Computed values

Within hybrid DFT (HSE06), orthorhombic Au2BiScSe4 (Amm2, orthorhombic) is found to have a calculated bandgap energy of 0.76 eV.
Within mBEEF, HgAsSb (P3m1) (+2% biaxial strain in the (0001) plane, other dimensions held) is found to have a calculated bandgap energy of 0.00 eV.
Within revTPSS, Hf4MnFe3 (P4/mmm) is found to have a near-Fermi-level density of states (DOS, window half-width ≈ 0.2 eV) of 0.468 states/eV per atom, an electron spin polarization in an energy window around EF of -39.80 % and a maximum atom-resolved spin moment of 0.468 μB.
triclinic AgAu5In4Sb4 (P-1, triclinic) was studied in BEEF-vdW, where its near-Fermi-level density of states (DOS, window half-width ≈ 0.4 eV) equals 0.393 states/eV per atom.
Within DFT (PBEsol), rhombohedral Rb2K2MgBi2 (R-3m, rhombohedral) is found to have an E_form of -0.33 eV atom⁻¹.
Within DFT (r2SCAN), monoclinic Rh5Ge (C2/m, monoclinic) (+1.5% (001) biaxial strain) is found to have a calculated bandgap energy of 0.00 eV.
Within BEEF-vdW, trigonal ordered Hf1.5Zr0.5InC (P-3m1, trigonal) (ordering with P-3m1 symmetry, 17% of pairs unlike) is found to have a near-Fermi-level density of states (DOS, window half-width ≈ 0.4 eV) of 0.306 states/eV per atom.
Pd4Cu3Sn2 (C2/m) (-1% biaxial strain in the (100) plane) was studied in DFT (PBEsol), where its calculated bandgap energy equals 0.00 eV.
Within AM05, rhombohedral LiOsSb2O6 (R3, rhombohedral) is found to have a calculated bandgap energy of 0.00 eV.
YBiC3N6 (Cm) was studied in LAK (remark: doubtful), where its average electron effective mass equals 0.83 mₑ.
cubic Fe3Rh (Fm-3m, cubic) was studied in v2-sregTM, where its near-Fermi-level density of states (DOS, window half-width ≈ 0.2 eV) equals 0.477 states/eV per atom, its Fermi velocity averaged over the Fermi surface equals 3.454 10⁵ m/s, its electron spin polarization in an energy window around EF equals -15.58 % and its maximum atom-resolved spin moment equals 2.868 μB.
Within DFT (r2SCAN), HfZr2Ti2O10 (R3m) (at 5 GPa) is found to have an atomic volume of 10.1 Å^3/atom.
Within hybrid DFT (HSE06), monoclinic La5ScSb6 (C2/m, monoclinic) is found to have a near-Fermi-level density of states (DOS, window half-width ≈ 0.4 eV) of 0.103 states/eV per atom.
Within DFT (PBEsol), cubic perovskite SrFeO3 (Pm-3m, cubic) (+2% (001) biaxial strain) is found to have a magnetic moment per atom of 0.69 μB/atom. When unstrained SrFeO3 (Pm-3m) is measured, the saturation moment per atom is 0.7 μB (in a saturating field, 4 K, pulsed-field magnetization along [111]).
Within DFT-LDA, monoclinic AlIn3N3As (Pm, monoclinic) (remark: doubtful: it includes the strain energy of another functional's geometry) is found to have an E_form of -0.28 eV atom⁻¹.
HfFePtSi2 (I-4m2) was studied in DFT (r2SCAN), where its lowest zone-center optical phonon frequency (negative if imaginary) equals 93.01 1/cm.
monoclinic BaPbHgO2Cl2 (Cm, monoclinic) was studied in DFT-LDA, where its average electron effective mass equals 0.80 mₑ.
Within WC, tetragonal Sc3ZrAu2 (P4/mmm, tetragonal) is found to have a near-Fermi-level density of states (DOS, window half-width ≈ 0.2 eV) of 0.920 states/eV per atom.
orthorhombic Fe2BC3 (Fmm2, orthorhombic) was studied in HSE12s (remark: doubtful: it relaxed to a cell whose proportions differ from the given one's by over 8%), where its atomic volume equals 8.7 Å^3/atom.
Within DFT (r2SCAN), trigonal PtCu5Ti4 (P3m1, trigonal) (remark: doubtful: it includes the strain energy of another functional's geometry) is found to have an E_form of 0.07 eV atom⁻¹.
Within DFT (r2SCAN), tetragonal Ir2HgGa (P4/mmm, tetragonal) (remark: doubtful) is found to have a near-Fermi-level density of states (DOS, window half-width ≈ 0.4 eV) of 0.565 states/eV per atom.
Within r²SCAN+SOC, tetragonal Au2CuZrTe4 (I-42m, tetragonal) is found to have a near-Fermi-level density of states (DOS, window half-width ≈ 0.2 eV) of 0.781 states/eV per atom.
triclinic C6H12Se2 (P-1, triclinic) (0.5 GPa) was studied in r²SCAN+D3(BJ)-ATM, where its atomic volume equals 9.9 Å^3/atom.
Within DFT-LDA, beta-InSe (P63/mmc, hexagonal) (2 GPa) (remark: without LO-TO splitting) is found to have a highest optical phonon frequency at Γ of 240 1/cm. Experiment gives InSe (P63/mmc) at ambient pressure a highest zone-centre phonon of 227 cm⁻¹ (micro-Raman at room temperature).
Within DFT (PBEsol), rhombohedral GdOH (R-3m, rhombohedral) (+3% (0001) biaxial strain) is found to have a hole effective mass mh* harmonically averaged over directions of 0.763 mₑ, a maximum atom-resolved spin moment of 6.778 μB, an E(ε) − E(0) of 16.49 meV atom⁻¹ and an average of the two in-plane principal stresses (tension taken as positive) of 6.737 GPa.
Nb3Ru4In (R-3m) (+0.75% biaxial strain in the (0001) plane) was studied in DFT (r2SCAN), where its near-Fermi-level density of states (DOS, window half-width ≈ 0.2 eV) equals 1.034 states/eV per atom, its E(ε) − E(0) equals 2.115 meV atom⁻¹ and its average of the two in-plane principal stresses (tension taken as positive) equals 2.609 GPa.
ZrTi3O8 (Pm) (-1.2% uniaxial strain along [010]) was studied in SG4, where its average electron effective mass equals 3.70 mₑ.
Within HSE06+D3(BJ), monoclinic HfZr2S3Se3 (Cm, monoclinic) (+1.6% biaxial (001) strain at constant perpendicular cell length) is found to have a calculated bandgap energy of 1.55 eV.
Within vdW-DF-C09, Ge4TeF6 (R3) (remark: doubtful) is found to have a hole effective mass mh* harmonically averaged over directions of 0.431 mₑ.
Within PET-MAD-S 1.6 (machine-learned potential), cubic RaCaScBiO6 (F-43m, cubic) is found to have an atomic volume of 14.4 Å^3/atom.
Within DFT (PBEsol), orthorhombic Zr8Co3Cu (C222, orthorhombic) is found to have an E_form of -0.25 eV atom⁻¹.
Within DFT (r2SCAN), orthorhombic Mn2Fe5Pd (Imm2, orthorhombic) (remark: not the ground state; doubtful: it includes the strain energy of another functional's geometry) is found to have an E_form of 0.48 eV atom⁻¹.